r2SCAN+rVV10 predicts that monoclinic Li₂SbAsTe₄ in Cm has a theoretical density of 5.57 g/cm³, an E_compound − E_competing phases of 43 meV atom⁻¹ and an energy of cohesion of 2.83 eV atom⁻¹.
r²SCAN gives tetragonal Zn₃WN₄ in I4̄2m an E_f of -0.41 eV atom⁻¹.
r2SCAN with independent particles and HSE06's gap, at long wavelengths gives orthorhombic CsPb₂Ta₃O₁₀ in Amm2 (gap: HSE06, wavelength: 589, thickness: 500) a n(0) (IPA) of 2.13 and an independent-particle birefringence Δn in the long-wavelength limit of 0.027.
r2SCAN+rVV10, for the best-conducting or the mean polarisation predicts that trigonal KAuC₃ in P3̄m1 has a lowest plasmon energy ħω_p (highest-conductivity or averaged polarization) of 1.68 eV.
HSE06 gives Cu2MgSiS4 in Pmn21 a calculated lowest direct bandgap of 3.07 eV. When it is measured, the band gap is 3.2 eV (orthorhombic).
r2SCAN+rVV10 gives rhombohedral LiMgBr₃ in R3̄ a frequency of the highest optical mode at q = 0 neglecting LO–TO splitting of 309 cm⁻¹, a Raman shift of the strongest line from 120 to 400 cm⁻¹ of 148 cm⁻¹, a differential Raman cross-section per unit volume of the most intense peak between 120 and 400 cm⁻¹ of 63.8 10⁻⁹ per cm and steradian, a total Raman scattering efficiency in the 120–400 cm⁻¹ range (excluding LO modes) of 69.7 10⁻⁹ per cm and steradian and an integrated intensity of the strongest Raman peak between 120 and 400 cm⁻¹ relative to the whole spectrum of 75 %.
r²SCAN predicts that rhombohedral Li₅ZnAlSn in R3m has a smallest principal plasma frequency ħω_p of 6.01 eV, an α_sol (flat surface) of 37 %, a −ε′/ε″ (800 nm) of 3.13, a power reflection coefficient at 800 nm of 84 %, a daylight transmittance at a film thickness of 10 nm of 55 % and a difference in %R between polarizations (λ = 800 nm) of 1 points.
r²SCAN predicts that rhombohedral KNaNb₂O₆ in R3 has a clamped-ion permittivity ε∞ computed with the r2SCAN functional of 4.91. In experiments on KNaNb2O6 (alloy, Amm2), the electronic permittivity is 4.8 (99% dense, 295 K, oscillator fit to infrared reflectivity and THz spectra).
r²SCAN gives hexagonal LiNbTe₂ in P6₃/mmc an E_f of -0.77 eV atom⁻¹.
anisotropic Eliashberg theory in r2SCAN predicts that SrSn3As4 in R-3m has a Tc within anisotropic Migdal-Eliashberg theory at the r2SCAN level of 0.1 K.
PBEsol, Reuss's bound at 300 K gives orthorhombic YZn₂ in Imma a bulk modulus in the Reuss approximation at room temperature calculated with the PBEsol functional of 70.5 GPa.
r²SCAN predicts that Zn(SeCN)2 in Fdd2 has an atomic volume of 29.5 A^3/atom.
r²SCAN predicts that rhombohedral Ca₇Mg₅Te₄O₂₄ in R3 has a theoretical density of 4.61 g/cm³, an E_compound − E_competing phases of 38 meV atom⁻¹ and an energy of cohesion of 5.00 eV atom⁻¹.
HSE06 gives Cs2SnGeCl6 in R3m a calculated energy gap of 2.10 eV.
PBEsol, Reuss's bound at 300 K predicts that hexagonal Ni₂P has a bulk modulus in the Reuss approximation at room temperature calculated with the PBEsol functional of 204 GPa.
r²SCAN gives As2TeS2 in P21/c an electronic dielectric constant of 9.25.
r²SCAN predicts that orthorhombic La₂Ni₂Sn in Immm has a theoretical density of 7.67 g/cm³, an E_compound − E_competing phases of 46 meV atom⁻¹, an energy of cohesion of 4.62 eV atom⁻¹ and a DOS at the Fermi level of 0.45 per eV per atom.
PBEsol, harmonic gives Li4WO5 in I4/m a lowest Γ-point optical phonon frequency (PBEsol, negative if imaginary) of -179 cm⁻¹, a PBEsol maximum zone-center phonon frequency without the nonanalytic term of 774 cm⁻¹, a lowest phonon frequency at cell-doubling q-points (PBEsol, negative if imaginary) of -130 cm⁻¹, a most negative phonon frequency (PBEsol, 0 if no imaginary modes) of -179 cm⁻¹ and a maximum phonon frequency (PBEsol) of 849 cm⁻¹.
r²SCAN gives CaBe2Ge2-type GdIr₂Si₂ an atomic volume of 16.7 A^3/atom.
r2SCAN+rVV10 predicts that monoclinic RbSbP₂S₆ in P2₁ has a theoretical density of 3.07 g/cm³, an E_compound − E_competing phases of 7 meV atom⁻¹ and an energy of cohesion of 3.50 eV atom⁻¹.
r2SCAN+rVV10 predicts that K2TlAs5S9 in P1 has an atomic volume of 26.6 A^3/atom.
r²SCAN gives EuB6 in Pm-3m (remark: the magnetic order is undecided) a largest site-resolved magnetic moment of 6.73 μ_B, a μ_0M_s of 1.11 T, an unsigned degree of spin polarisation at EF of 85 % and an E(lowest non-FM order) − E(FM) of 4 meV per magnetic atom. Experimentally, it has a saturation magnetisation of 1.1 T (low temperature).
r²SCAN predicts that cubic Rb₂GaAlF₆ in Fm3̄m has an E_f of -3.11 eV atom⁻¹.
r²SCAN gives hexagonal LiAlSi in P6̄m2 a theoretical density of 2.14 g/cm³, an energy of cohesion of 3.30 eV atom⁻¹ and a DOS at the Fermi level of 0.272 per eV per atom.